InGeI3(110) slab (space group Cmcm), 8.3 Å thick layer by HSE06 hybrid DFT => calculated E_g^dir 2.684 eV
BaH2TeO2F4 (space group Pmn21), (100) surface, 4.1 Å film by HSE06 hybrid DFT => calculated E_g^dir 6.626 eV [lab value: bulk BaH2TeO2F4 (Pmn21): optical gap = 5.9 eV]